SrC4O4 (I41/amd): calculated and measured properties

Lattice constant a
- lab: 7.21 Å (SrADC type, tetragonal, 300 K, X-ray diffraction)
- calculated, HSE06: 7.278 Å

Lattice constant c
- lab: 10.338 Å (SrADC type, tetragonal, 300 K, X-ray diffraction)
- calculated, HSE06: 10.35 Å